First-principles data

| Compound | Symmetry | Case | Functional | Result | experiment |
|---|---|---|---|---|---|
| NiRh4Al5 | P4/m | - | DFT (PBEsol) | density 7.796 g cm⁻³; average distance from each atom to its closest neighbor 2.537 Å; lattice parameter along the a axis 6.605 Å; length of lattice vector c 2.954 Å; mean Ni-site bond distance (CN = 8) 2.514 Å | - |
| tetragonal MgLiBi | P4/nmm | - | DFT (PBEsol) | density 5.868 g cm⁻³; average distance from each atom to its closest neighbor 2.883 Å; lattice parameter along the a axis 4.317 Å; length of lattice vector c 7.294 Å; mean Li-site bond distance (CN = 12) 3.071 Å | - |
| monoclinic Sc₃In₂N₅ | C2/m | - | DFT (PBE) | density 5.938 g cm⁻³; average distance from each atom to its closest neighbor 2.257 Å; lattice parameter along the a axis 10.77 Å; lattice parameter b 3.255 Å; length of lattice vector c 7.925 Å; lattice angle β of the conventional cell 119.0 ° | - |
| cubic Li₂AgBi | Fm3̄m | - | DFT (PBE) | density 7.228 g cm⁻³; average distance from each atom to its closest neighbor 2.911 Å; lattice parameter along the a axis 6.723 Å; mean Bi-site bond distance (CN = 8) 2.911 Å | - |
| cubic LiCu₃O₂ | Pn3̄m | - | DFT (r2SCAN) | density 6.046 g cm⁻³; average distance from each atom to its closest neighbor 2.171 Å; lattice parameter along the a axis 5.015 Å; mean Cu-site bond distance (CN = 4) 2.171 Å | - |
| tetragonal Ge₂CoZnS₄ | P4/mmm | - | DFT (PBEsol) | density 3.798 g cm⁻³; average distance from each atom to its closest neighbor 2.283 Å; lattice parameter along the a axis 4.359 Å; length of lattice vector c 9.155 Å; mean Ge-site bond distance (CN = 8) 2.939 Å | - |
| rhombohedral Al₂SeTe₂ | R3̄m | - | PBE+D3(BJ) | density 5.233 g cm⁻³; average distance from each atom to its closest neighbor 2.691 Å; lattice parameter along the a axis 3.850 Å; length of lattice vector c 28.78 Å; mean Al-site bond distance (CN = 6) 2.730 Å | - |
| monoclinic SiZr₅N₆ | C2/m | - | DFT (PBE) | density 6.789 g cm⁻³; average distance from each atom to its closest neighbor 2.134 Å; lattice parameter along the a axis 14.04 Å; lattice parameter b 3.156 Å; length of lattice vector c 6.456 Å; lattice angle β of the conventional cell 103.7 ° | - |
| cubic YCd | Pm3̄m | - | DFT-LDA | density 6.898 g cm⁻³; average distance from each atom to its closest neighbor 3.157 Å; lattice parameter along the a axis 3.646 Å; mean Y-site bond distance (CN = 8) 3.157 Å | a = 3.719 Å (diffraction) |
| cubic Pd₂AgRu | Fm3̄m | - | DFT (PBEsol) | density 11.60 g cm⁻³; average distance from each atom to its closest neighbor 2.697 Å; lattice parameter along the a axis 6.228 Å; mean Ru-site bond distance (CN = 8) 2.697 Å | - |
| Rb2SnAs2 | Ibam | - | DFT (r2SCAN) | density 3.954 g cm⁻³; average distance from each atom to its closest neighbor 3.010 Å; lattice parameter along the a axis 7.506 Å; lattice parameter b 14.13 Å; length of lattice vector c 6.961 Å; mean Rb-site bond distance (CN = 10) 3.819 Å | a = 7.454, b = 13.974, c = 6.942 Å (diffraction, on the paper's own axes) |
| L12 Ni₃Fe | - | (110)-plane biaxial strain: +2.4% | DFT (PBEsol) | density 8.793 g cm⁻³; average distance from each atom to its closest neighbor 2.430 Å; shortest bond length from Fe to its first coordination sphere 2.430 Å; first-shell Fe bond distance (max.) 2.525 Å; lattice strain Δd/d0 of the (110) planes -1.449 % | - |
| rhombohedral Nb₃Ta₃Al₂ | R32 | - | DFT (PBEsol) | density 10.66 g cm⁻³; average distance from each atom to its closest neighbor 2.647 Å; mean Ta-site bond distance (CN = 14) 2.989 Å | - |
| rhombohedral NaLuO₂ | R3̄m | - | DFT (PBE) | density 7.035 g cm⁻³; average distance from each atom to its closest neighbor 2.327 Å; lattice parameter along the a axis 3.354 Å; length of lattice vector c 16.72 Å; mean Na-site bond distance (CN = 6) 2.522 Å | a = 3.334, c = 16.549 Å (powder XRD) |
| rock-salt MgS | Fm-3m | - | DFT (r2SCAN) | density 2.673 g cm⁻³; average distance from each atom to its closest neighbor 2.597 Å; lattice parameter along the a axis 5.193 Å; mean S-site bond distance (CN = 6) 2.597 Å | density 2.68 g/cm³ (cubic, 298 K), a = 5.2 Å (cubic, 298 K) |
| trigonal LiInS₂ | P3m1 | - | DFT (PBEsol) | density 3.431 g cm⁻³; average distance from each atom to its closest neighbor 2.400 Å; lattice parameter along the a axis 3.981 Å; length of lattice vector c 6.555 Å; mean In-site bond distance (CN = 4) 2.499 Å | LiInS2 (Pna21): density 3.52 g/cm³ (single crystal, as-grown, yellowish) |